DFT results

| formula | symmetry | system | theory | remark | result | expt. |
|---|---|---|---|---|---|---|
| IrO$_2$ | - | two-dimensional crystal, under an in-plane biaxial strain of +2% | r2SCAN | - | frequency of the lowest Γ-point optical mode (negative values denote imaginary frequencies) 414.4 cm⁻¹ | - |
| Ga8P7Sb | Cm | +1.5% uniaxial strain along [010] | GFN1-xTB (tight binding) | - | volume per atom 23.4 Å^3/atom | - |
| Nb2ZrO6 | Immm | -2.25% biaxial strain in the (001) plane, other dimensions held | PBEsol | - | computed band gap E$_g$ 0.00 eV | - |
| MnFeCoNi | Amm2 | at the lattice parameters of MnFeCoPd | PBE | - | total magnetic moment per atom 2.27 Bohr magnetons per atom | unstrained MnFeCoNi (fcc, Fm-3m): saturation moment per atom 0.19 μB (as-cast, not at 0 K) |
| Nb$_2$CrCo$_3$ | P6$_3$/mmc | - | PBEsol | - | E$_{form}$ -0.20 eV/atom | - |
| CrCoAs | P4/nmm | - | r2SCAN+rVV10 | - | D(E) averaged from about 0.2 eV below to about 0.2 eV above E$_F$ 0.852 states/eV per atom; spin polarisation near the Fermi level 59.81 %; maximum local spin moment 2.595 Bohr magnetons | - |
| Li$_2$Al$_2$SiGe$_3$O$_{12}$ | P1 | under uniaxial strain of -0.8% in the [100] direction | PBE | - | unit-cell edge length a 5.393 Å; lattice parameter b 6.538 Å; lattice parameter c 6.597 Å; crystallographic density D$_x$ 3.904 g/cm^3; mean nearest-neighbor separation 1.765 Å; minimum first-shell distance around Ge 1.714 Å | - |
| PbSiN$_2$ | P3m1 | (0001) in-plane biaxial strain of -0.5% | PBE+D3(BJ) | - | volume per atom 14.8 Å^3/atom | - |
| GaSb | - | - | LDA | - | estimated Vickers hardness (empirical correlation) 5.225 GPa; polycrystalline P-wave velocity 4.225 km s⁻¹; transverse acoustic velocity v$_T$ in polycrystalline form 2.459 km s⁻¹; Debye temperature (elastic) 268.1 K | hardness 450 kgf/mm², or 4.41 GPa (zincblende), longitudinal speed of sound 4.3 km/s, transverse speed of sound 2.52 km/s, Debye temperature 266 K (referred to 0 K) |
| Nb4AsP3 | C2 | +3% shear strain between [001] and [010] | LDA | - | energy relative to the unstrained structure 4.922 meV/atom; shear stress 3.390 GPa | - |
| Pb2ZrHfO6 | Cm | - | r2SCAN | - | computed minimum direct energy gap 3.504 eV | - |
| ordered Sn$_{0.5}$Ge$_{0.5}$Se | - | two-dimensional crystal, +3.2% in-plane uniaxial strain perpendicular to the shortest lattice vector, other dimensions fixed | PBEsol | doubtful | E$_{vac}$ − E$_{CBM}$ 3.45 eV | - |
| Sr$_2$ZrRuO$_6$ | P4/mmm | - | PBE | doubtful | average of the 6 shortest interatomic distances from the Zr site 2.057 Å | - |
| GaAlNAs | Pmm2 | at the lattice parameters of GaAlNP | revPBE | - | computed band gap E$_g$ 0.00 eV | - |
| Li2CuN | P3m1 | +4.5% uniaxial strain along [11-20] | PBEsol | - | volume per atom 11.0 Å^3/atom | - |
| PbZnS$_2$ | P$\bar{6}$m2 | - | rev-vdW-DF2 | - | crystallographic density D$_x$ 4.941 g/cm^3; mean nearest-neighbor separation 2.466 Å; unit-cell edge length a 3.885 Å; average of the 3 shortest interatomic distances from the Pb site 2.687 Å | - |
| In4PAs3 | R3m | at 2 GPa | PBEsol | - | unit-cell edge length a 4.226 Å; lattice parameter c 41.37 Å; crystallographic density D$_x$ 5.567 g/cm^3; mean nearest-neighbor separation 2.575 Å; minimum first-shell distance around In 2.527 Å; distance from In to its farthest first-shell neighbor 2.610 Å | - |
| β-brass (CuZn) | Pm$\bar{3}$m | - | PBEsol | - | D(E) averaged from about 0.4 eV below to about 0.4 eV above E$_F$ 0.253 states/eV per atom | - |
| Ga3TeSeS | - | sheet | r2SCAN | - | CBM effective mass 0.22 m₀ | - |
| ordered ZnSe$_{0.75}$Te$_{0.25}$ | Cm | - | LDA | - | reciprocal of the direction-averaged inverse hole effective mass 0.199 m₀; Voigt–Reuss–Hill shear modulus 29.76 GPa; E$_{VRH}$ 77.69 GPa | - |
| AsTaO$_4$ | Cmmm | - | RPBE | - | reciprocal of the direction-averaged inverse hole effective mass 1.986 m₀ | - |
| ordered Cd$_{0.25}$Zn$_{0.75}$Te | P3m1 | (0001) in-plane biaxial strain of -1.2% | PBEsol | without LO-TO splitting | top zone-centre optical mode 197 cm⁻¹ | - |
| W$_2$MoReS$_8$ | P$\bar{6}$m2 | - | rev-vdW-DF2 | - | unit-cell edge length a 3.171 Å; lattice parameter c 24.65 Å; crystallographic density D$_x$ 7.010 g/cm^3; mean nearest-neighbor separation 2.412 Å | - |
| NaLuZr$_2$O$_6$ | Fm$\bar{3}$m | - | MACE-MPA-0 (machine-learned potential) | - | Voigt–Reuss–Hill shear modulus 68.05 GPa; E$_{VRH}$ 179.7 GPa; C11 334.5 GPa; C12 83.14 GPa; C44 43.98 GPa; Poisson's ratio ν$_H$ in the Hill approximation 0.321 | - |
| HfMo$_2$ | Fd$\bar{3}$m | under uniaxial strain of +0.5% in the [110] direction | SevenNet-0 (machine-learned potential) | - | volume per atom 18.2 Å^3/atom | unstrained HfMo2 (Fd-3m): volume 17.93 Å³/atom (diffraction) |
| ordered Ta$_{0.5}$Nb$_{0.5}$C | P4/mmm | under uniaxial strain of +0.75% in the [110] direction | TPSS | - | volume per atom 11.3 Å^3/atom | - |
| Li$_2$Ag | P6/mmm | - | PET-OMat-S (machine-learned potential) | - | Voigt–Reuss–Hill shear modulus 13.38 GPa; E$_{VRH}$ 35.42 GPa; C11 49.29 GPa; C12 23.86 GPa; C13 18.09 GPa; C33 88.62 GPa | - |
| TaZr$_2$TiSi$_8$ | Amm2 | - | PBEsol | - | D(E) averaged from about 0.4 eV below to about 0.4 eV above E$_F$ 0.372 states/eV per atom | - |
| Ba$_2$NbSnO$_6$ | P4/mmm | (110) in-plane biaxial strain of -0.8% | PET-OMat-S (machine-learned potential) | - | energy relative to the unstrained structure 1.396 meV/atom; average in-plane stress (tensile positive) -1.891 GPa | - |
| In$_2$AlSbAs$_2$ | I$\bar{4}$m2 | (001) in-plane biaxial strain of -3% | PBE0 | - | computed band gap E$_g$ 1.04 eV | - |
| InVO$_4$ | I4$_1$/amd | - | PET-OMAD-S (machine-learned potential) | - | frequency of the lowest Γ-point optical mode (negative values denote imaginary frequencies) 40.46 cm⁻¹ | - |
| Mo4S5Se3 | P3m1 | - | GFN1-xTB (tight binding) | doubtful: it relaxed to a cell whose proportions differ from the given one's by over 8% | reciprocal of the direction-averaged inverse hole effective mass 1.111 m₀ | - |